In the lab, BaSnO3 (Pm-3m) shows a volume of 13.87 Å³/atom (diffraction).
Task: estimate the AM05 result for cubic barium stannate (No. 221).
Answer: volume 14 Å³/atom

Q: What does DFT (PBEsol) give for chromium manganese cobalt silicide (CrMnCoSi) (No. 216) (remark: doubtful)?
A: The volume is 11 Å³/atom.

Q: What does MACE-MPA-0 (machine-learned potential) give for intermetallic Ni₃Pt₄In (No. 47)?
A: The volume is 14 Å³/atom.

Task: estimate the DFT (r2SCAN) result for PtNiSn2 (P4mm).
Answer: volume 18 Å³/atom

Q: What does MACE-MPA-0 (machine-learned potential) give for intermetallic Ag₄CuIn (No. 123)?
A: The volume is 18 Å³/atom.

Measurements on ScN (Fm-3m) find a volume of 11.39 Å³/atom (diffraction).
Task: estimate the hybrid DFT (HSE06) result for zinc-blende scandium nitride.
Answer: volume 14 Å³/atom

Task: estimate the PET-OMat-S (machine-learned potential) result for magnesium cobalt oxide (MgCo₂O₃) (No. 71) (remark: not the ground state).
Answer: volume 10 Å³/atom

Q: What does SevenNet-0 (machine-learned potential) give for intermetallic Ti₄CoRh (No. 123)?
A: The volume is 15 Å³/atom.

As measured, FeB (Pnma) has a volume of 8.23 Å³/atom (300 K, diffraction).
Q: What does DFT (r2SCAN) give for iron monoboride (No. 141)?
A: The volume is 8 Å³/atom.

Q: What does DFT (r2SCAN) give for titanium chromium silicide (Ti₃Cr₃Si₂) (No. 155)?
A: The volume is 13 Å³/atom.

Q: What does r2SCAN+D3(BJ) give for barium lanthanum nitride (Ba₂LaN₂) (No. 12)?
A: The volume is 27 Å³/atom.

Q: What does r2SCAN+D3(BJ) give for ZrHf₂SeS₅ (No. 8)?
A: The volume is 23 Å³/atom.

Q: What does MACE-MPA-0 (machine-learned potential) give for ordered Ge₁.₅Si₀.₅C (No. 1)?
A: The volume is 15 Å³/atom.

Q: What does DFT (PBEsol) give for intermetallic Rh₅Ni (No. 123)?
A: The volume is 13 Å³/atom.

Q: What does hybrid DFT (HSE06) give for CsNa2TaSe3S (Cm)?
A: The volume is 33 Å³/atom.

Task: estimate the SevenNet-0 (machine-learned potential) result for β′-TiNi₂Al.
Answer: volume 13 Å³/atom

Q: What does Stillinger-Weber (force field) give for cadmium mercury zinc sulfide (Cd₂Hg₂ZnS₅) (No. 8)?
A: The volume is 24 Å³/atom.

Task: estimate the PET-OMat-S+D3(BJ) (machine-learned potential) result for Mg₂WTeO₈ (No. 3).
Answer: volume 11 Å³/atom

Q: What does r2SCAN+D3(BJ)-ATM give for Zr₂Nb₂CN₃ (No. 160)?
A: The volume is 11 Å³/atom.

Task: estimate the MACE-MPA-0 (machine-learned potential) result for MgPb₃S₃Se (No. 8).
Answer: volume 26 Å³/atom

Task: estimate the PET-MAD-S 1.6 (machine-learned potential) result for Y4RhNi (C2/c).
Answer: volume 25 Å³/atom

Task: estimate the N12 result for intermetallic TaNbCr₂Mo₈ (No. 12).
Answer: volume 15 Å³/atom

Q: What does MACE-MPA-0 (machine-learned potential) give for ordered Sn₀.₇₅Ge₀.₂₅Se (No. 13)?
A: The volume is 26 Å³/atom.

Task: estimate the DFT (r2SCAN) result for LiMgBN₂ (No. 119).
Answer: volume 13 Å³/atom

Q: What does DFT (r2SCAN) give for tantalum silicide (Ta₄Si₃) (No. 139)?
A: The volume is 16 Å³/atom.

Task: estimate the DFT (r2SCAN) result for intermetallic RhPt₈Pd₂ (No. 12).
Answer: volume 15 Å³/atom

Q: What does DFT (r2SCAN) give for intermetallic TiRh₂ (No. 62)?
A: The volume is 14 Å³/atom.

Task: estimate the PET-OMat-S (machine-learned potential) result for indium zinc vanadium fluoride (InZnVF₆) (No. 149).
Answer: volume 17 Å³/atom

Q: What does DFT (PBEsol) give for Ag₂Zn₄AlGaSe₈ (No. 38)?
A: The volume is 23 Å³/atom.

Q: What does rev-vdW-DF2 give for Bi4Te4SeS (P2/m)?
A: The volume is 32 Å³/atom.

Task: estimate the DFT (r2SCAN) result for RaNa2SiS4 (I-42m).
Answer: volume 25 Å³/atom

Q: What does PET-OMat-S (machine-learned potential) give for intermetallic Ta₃NbV (No. 12)?
A: The volume is 17 Å³/atom.